{"formula": "CoVGe", "sg": "P6_3/mmc, no. 194", "case": "-2.4% biaxial strain in the (0001) plane", "xc": "DFT (LDA)", "energy relative to the unstrained cell [meV/atom]": 20.23, "mean in-plane stress, positive in tension [GPa]": -11.54}
{"formula": "α-Ti", "sg": "P63/mmc", "case": "-0.5% uniaxial strain along [11-20]", "xc": "DFT-PBEsol", "volume [Å³ per atom]": 16.7, "expt.": "unstrained Ti (P63/mmc): volume 17.64 Å³/atom (diffraction)"}
{"formula": "Hf2Si", "sg": "I4/mcm", "case": "+2.4% biaxial strain in the (001) plane", "xc": "BEEF-vdW", "remark": "without LO-TO splitting", "highest zone-center phonon [cm⁻¹]": 343}
{"formula": "ordered Mg0.5Zn0.5Hf2In3", "sg": "C2/m, no. 12", "xc": "DFT (LDA)", "remark": "doubtful: it includes the strain energy of another functional's geometry", "energy of mixing from MgHf2In3 and ZnHf2In3 in the Cmmm structure [meV/atom]": 5.427}
{"formula": "C14 MoBe2", "sg": "P6_3/mmc, no. 194", "xc": "DFT-r2SCAN", "density of states within about 0.4 eV of the Fermi level [states/eV per atom]": 0.274}
{"formula": "AuIr2Mg6", "sg": "P-3m1, no. 164", "xc": "DFT-r2SCAN", "formation energy [eV per atom]": -0.36}
{"formula": "LaNb2Al4", "sg": "I4/mmm", "xc": "optB88-vdW", "formation energy [eV per atom]": -0.37}
{"formula": "Sc2GeS", "sg": "R-3m, no. 166", "xc": "DFT-PBEsol", "elastic constant C13 [GPa]": 67.90, "elastic constant C33 [GPa]": 148.0, "elastic constant C44 [GPa]": 77.89, "Poisson's ratio (Hill average)": 0.299, "longitudinal speed of sound in a polycrystal [km/s]": 5.799, "transverse speed of sound in a polycrystal [km/s]": 3.107}
{"formula": "C", "sg": "Fd-3m, no. 227", "xc": "DFT-PBEsol", "mean lattice thermal conductivity at 300 K [W/(m K)]": 2324, "mean lattice thermal conductivity at 300 K with a single isotope of each element [W/(m K)]": 3219, "expt.": "thermal conductivity 2000 W/(m K) (diamond, 293 K)"}
{"formula": "ordered ZnSn0.5Ge0.5N2", "sg": "I-4, no. 82", "case": "-0.5% uniaxial strain along [001]", "xc": "DFT-HSE06", "computed band gap [eV]": 2.04}
{"formula": "delafossite InCuO2", "case": "-0.75% uniaxial strain along [11-20]", "xc": "HISS", "remark": "without LO-TO splitting", "highest zone-center phonon [cm⁻¹]": 706, "expt.": "unstrained InCuO2 (3-layer polytype, R-3m): highest zone-centre phonon 678 cm⁻¹ (powder, Raman)"}
{"formula": "Pd", "sg": "Fm-3m, no. 225", "case": "+1.5% biaxial strain in the (111) plane, other dimensions held", "xc": "DFT-r2SCAN", "resistivity from phonons at 300 K (in the basal plane) [μΩ cm]": 11.06, "resistivity from phonons at 300 K (along c) [μΩ cm]": 10.66, "electron-phonon coupling constant λ": 0.420, "electrons' mean free path at 300 K [nm]": 7.037, "expt.": "unstrained Pd (Fm-3m): resistivity 11 μΩ cm (bulk value); unstrained Pd (fcc, Fm-3m): resistivity 10.8 μΩ cm (273 K)"}